Simulation summary

| crystal | symmetry | case | theory | result | experimental value |
|---|---|---|---|---|---|
| scheelite-type BaMoO4 | I41/a | - | r2SCAN+U | net magnetic moment μ 0.0 Bohr magnetons per atom | - |
| GaBi2O5 | C2/c, no. 15 | - | HSE06 | calculated energy gap 0.0 eV | - |
| Sc2Mo3O12 | Pbcn | (100) surface, on: anion | r2SCAN+U | H adsorption energy at an anion site 0.25 eV | - |
| NbS | Fm-3m | no spin | r²SCAN | V/N 16 Å³/atom | NbS (P-6m2): volume 15.55 Å³/atom (diffraction) |
| SnZn31O16S16 | C2, no. 5 | - | r2SCANh | E_form -1.2 eV per atom | - |
| CrY6Ge2S14(001) slab | P1, no. 1 | - | HSE06, as a correction to r2SCAN+rVV10 | HSE06 ionization potential 5.27 eV; electron affinity (EA) from the HSE06 hybrid functional 3.57 eV | - |
| Y6Co2In | Immm | - | r²SCAN | elongation of the Wulff shape 1.15; particle flatness (Wulff model) 1.01; percentage of total facet area from the dominant form in the equilibrium morphology 18 %; Wulff-averaged surface energy 1.154 J/m²; E_f of a 5 nm nanoparticle 0.004 eV per atom; sphericity of the Wulff shape 0.96 | - |
| Pb2HgO2I2 | C2/m | - | HSE06 | calculated energy gap 2.6 eV | - |
| Sn2RuCa | Cmcm, no. 63 | - | r²SCAN | volumetric mass density 7.03 g/cm^3; decomposition energy (negative if stable) 14 meV per atom; crystal binding energy relative to isolated atoms 4.16 eV per atom; total density of states (TDOS) at E_F 0.51 per eV per atom | - |
| VCu2CsSe4 | Ama2, no. 40 | - | r²SCAN | shear elastic modulus 10 GPa; Young modulus 25 GPa | - |
| PtCuPS2 | Cmc2_1, no. 36 | neutral missing copper atom (VCu) | r²SCAN | vacancy-induced Δμ_tot 0.00 μ_B | - |
| FeKO2 | Immm, no. 71 | - | r2SCAN+U | maximum magnetic moment on an individual atom 3.69 μ_B; magnetization 0.00 T; E(lowest non-FM order) − E(FM) -176 meV per magnetic atom | FeKO2 (Pbca): ordered moment 3.91 μB (for Fe) |